Simulation summary

- IrLaSi$_{3}$ (I4mm, #107), ε$_{biax}$ = -1% in the (001) plane: PBEsol volume 17.5 Å³ per atom; vs expt.: unstrained IrLaSi3 (I4mm): volume = 17.99 Å³/atom (diffraction)
- antifluorite K$_{2}$Te: PET-OMAD-S (machine-learned potential) volume 44.2 Å³ per atom; vs expt.: volume = 46.50 Å³/atom (diffraction)
- CuAu-ordered GaInP$_{2}$ (P$\bar{4}$m2, #115): GFN1-xTB (tight binding) volume 24.1 Å³ per atom
- alpha-MoB$_{2}$: PBE volume 8.8 Å³ per atom; vs expt.: volume = 8.36 Å³/atom (diffraction)
- BN (Fmm2, #42): LDA volume 8.7 Å³ per atom; vs expt.: BN (F-43m): volume = 5.91 Å³/atom (diffraction)
- MgGeN$_{2}$ (R$\bar{3}$m, #166): PBE+D3(BJ) volume 9.7 Å³ per atom
- zinc-blende CdTe (F-43m): PBEsol volume 34.3 Å³ per atom; vs expt.: volume = 34.01 Å³/atom (diffraction)
- φ-AgIn2 (I4/mcm): PBEsol volume 21.8 Å³ per atom; vs expt.: volume = 22.17 Å³/atom (diffraction)
- HfTiCAs (P4/mmm, #123): SevenNet-0 (machine-learned potential) volume 15.5 Å³ per atom
- Ga$_{2}$InCu$_{3}$O$_{6}$ (C2/m, #12): PBEsol volume 11.8 Å³ per atom
- Ni$_{3}$O (P6$_{3}$22, #182): PBEsol volume 9.9 Å³ per atom
- PtRuW$_{2}$ (Pmm2, #25): PET-OMAD-S (machine-learned potential) volume 14.8 Å³ per atom